First-principles data

Compound, Symmetry, Case, Theory, Mean atomic volume [Å³ per atom], experiment
zinc-blende InSb, F-43m, +2% uniaxial strain along [110], PBEsol, 34.9, unstrained InSb (F-43m): volume = 34.12 Å³/atom (diffraction)